Computed values

| Formula | Symmetry | Functional | Bulk elastic modulus [GPa] | measured |
|---|---|---|---|---|
| IrGd | Cmcm | DFT-r2SCAN | 107 | - |
| Ga$_{3}$SiCN$_{3}$ | Pm | DFT-r2SCAN | 188 | - |
| Th3In2C | P4132 | DFT-r2SCAN | 86 | - |
| Ti3InH | Pm-3m | DFT-r2SCAN | 114 | - |
| Co2Ge | Pnma | DFT-r2SCAN | 202 | - |
| Zn$_{3}$MgO$_{4}$ | Pmn2$_{1}$ | DFT-r2SCAN | 143 | - |
| Al$_{3}$Y$_{2}$ | Fdd2 | DFT-r2SCAN | 74 | - |
| beta-Ca$_{2}$SiO$_{4}$ | - | DFT-r2SCAN | 109 | bulk modulus = 103 GPa (powder) |
| AlPdMg | Pnma | r2SCAN+rVV10 | 93 | - |
| Pd$_{4}$YLa | Cmcm | DFT-r2SCAN | 104 | - |
| YCa$_{4}$Te$_{5}$ | I4/mmm | r2SCAN+rVV10 | 47 | - |
| pyrochlore Hf$_{2}$La$_{2}$O$_{7}$ | - | DFT (LDA) | 186 | - |